{"formula": "TmCu4Cd", "sg": "F-43m", "xc": "r²SCAN", "area fraction of {100} facets in the Wulff shape [%]": 4}
{"formula": "(001) Pt2Si surface", "sg": "I4/mmm", "xc": "r²SCAN", "work function Φ [eV]": 5.08, "expt.": "Pt2Si (I4/mmm): work function 5.17 eV (photoemission in ultrahigh vacuum)"}